Simulation summary

Formula; Space group; System; Functional; Result; experimental value
MnTiO3-I; -; -; GGA-PBEsol; electron effective mass 2.25 electron masses; -
Ti3AlC2; P63/mmc; -2% biaxial strain in the (0001) plane; r²SCAN; strain normal to the (0001) plane 0.898 %; -
10H-ZnS; P63mc; -1.5% uniaxial strain along [11-20]; r²SCAN; volume 19 Å³ per atom; unstrained ZnS (10-layer polytype, P63mc): volume 19.76 Å³/atom (diffraction)
BaSrTi2O6 (barium strontium titanium oxide); Imm2; biaxially strained by +1.5% in the (001) plane, cell otherwise fixed; GGA-PBEsol; calculated band gap 2.1 eV; Ba0.5Sr0.5TiO3 (alloy, Pm-3m): optical gap 3.05 eV (film, spin-coated at 5500 rpm on Si(100), annealed 850 C, reflectance Tauc plot)